Computed values

When YGa4AlAs6 (P3m1, trigonal) is calculated with r2SCANh, the calculated direct gap Eg,dir is 1.362 eV. As measured, CuBS2 (I-42d) has an optical gap of 3.61 eV (at an unstated temperature, by diffuse reflectance, on a powder). We ran HSE03 on chalcopyrite CuBS2 (+3% biaxial strain in the (110) plane, other dimensions held) and found that its calculated direct gap Eg,dir is 2.740 eV. When Co2CrS4 (P-42m, tetragonal) is calculated with BEEF-vdW (remark: doubtful: it relaxed to a cell whose proportions differ from the given one's by over 8%), the net magnetization is 0.3 μ_B/atom. When Sr4Zr3PbO12 (Im-3m, cubic) is calculated with evGW0@PBEsol, the calculated direct gap Eg,dir is 4.222 eV. When InAl3Sb4 (P-43m, cubic) (at 1 GPa) is calculated with DD-PBE0, the calculated direct gap Eg,dir is 1.293 eV. We ran CAM-B3LYP on Ca2MgO3 (Immm) (at 3 GPa) and found that its calculated direct gap Eg,dir is 9.316 eV. We ran LDA on AgH4MoNSe4 (I-4) and found that its calculated E_gap is 0.8 eV. Measurements on LaCrO3 (perovskite, Pnma) find an ordered moment of 2.8 μB (for Cr). We ran PBE0 on LaCrO3 (R-3c, rhombohedral) (remark: not the ground state) and found that its largest local magnetic moment (spin contribution) is 2.557 μB. When Cd3SbCl3 (Pm, monoclinic) is calculated with SCAN (remark: doubtful: it includes the strain energy of another functional's geometry), the formation energy from the elements is -0.8 eV per atom. We ran PBEsol+SOC on Ag4In (C2/m, monoclinic) and found that its density of states within about 0.2 eV of the Fermi energy is 0.287 states/eV per atom. We ran HSE06 on Sr2Ca3Bi2O2 (P-4m2, tetragonal) and found that its theoretical density is 5.254 g/cm³, its mean NN distance is 2.610 Å, its lattice parameter along the a axis is 4.933 Å, its lattice constant c is 9.683 Å, its mean separation ⟨d⟩ between strontium and its 2 closest neighbors is 2.506 Å and its mean separation ⟨d⟩ between calcium and its 2 closest neighbors is 2.411 Å. When Sc3IrGa2Al3 (P-62m, hexagonal) is calculated with N12, the density of states within about 0.2 eV of the Fermi energy is 0.376 states/eV per atom.